crystal & system & theory & volume per atom [Å³ per atom] & experiment \\
\hline
rock salt InN & -2.4% biaxial strain in the (001) plane & r²SCAN & 12 & unstrained InN (P63mc): volume = 15.39 Å³/atom (diffraction) \\